Simulation summary

1. La2Bi2Ti3O12 (Aea2): HSE theoretical VBM–CBM gap 3.47 eV
2. Y₃InO₆ (R3̄): HSE theoretical VBM–CBM gap 5.20 eV; vs lab value: Y1.5In0.5O3 (alloy, Ia-3): band gap = 4.7 eV (film, UV-vis transmission)
3. MoAl₁₅Bi₈As₈ (C2): HSE theoretical VBM–CBM gap 0.58 eV
4. thallium calcium bromide (Cmcm): HSE theoretical VBM–CBM gap 4.52 eV
5. Cu₂HgSiS₄ (Pmn2₁): HSE theoretical VBM–CBM gap 1.64 eV
6. Ba16BeMn7I48 (P-1): r2SCAN+U+rVV10 theoretical VBM–CBM gap 3.40 eV
7. KNa₂CuO₂ (I4mm): an optimally tuned hybrid with spin-orbit coupling theoretical VBM–CBM gap 4.43 eV
8. Ca₂BiScO₆ (P2₁/c): r²SCAN theoretical VBM–CBM gap 2.67 eV
9. La₈MgGa₇O₂₄ (P1̄): HSE theoretical VBM–CBM gap 0.00 eV
10. Ca₃SbBO₃ (P6₃/mmc): HSE theoretical VBM–CBM gap 2.90 eV
11. AgCdBr₃ (P2₁): r2SCAN+D4 theoretical VBM–CBM gap 2.21 eV
12. Sr5Cr5O14 (R-3m): r²SCAN theoretical VBM–CBM gap 0.00 eV
13. Sr₃CaO₄ (Pm3̄m): r2SCAN0 theoretical VBM–CBM gap 5.93 eV
14. kesterite AgCuZnSnSe₄: r²SCAN theoretical VBM–CBM gap 0.11 eV; vs lab value: AgCuZnSnSe4 (alloy, I-4): band gap = 1.12 eV (film)
15. KZnScTe₃ (Cmcm): HSE theoretical VBM–CBM gap 1.77 eV
16. KPt₂Se₃ (R3̄m): HSE theoretical VBM–CBM gap 1.56 eV